Computed values

Q: What does r2SCAN+D3 give for SnP2S6 (space group R3)?
A: The calculated band gap is 1.59 eV.
In the lab, it shows a band gap of 2.3 eV (layered rhombohedral R3, single crystal, UV-Vis-NIR transmission).

Q: What does LAK give for MgB4 (magnesium tetraboride) (space group Pnma, No. 62)?
A: The formation energy is -0.15 eV per atom.
In experiments on it, the formation enthalpy is -105.1 kJ/mol, or -0.2179 eV/atom (298 K).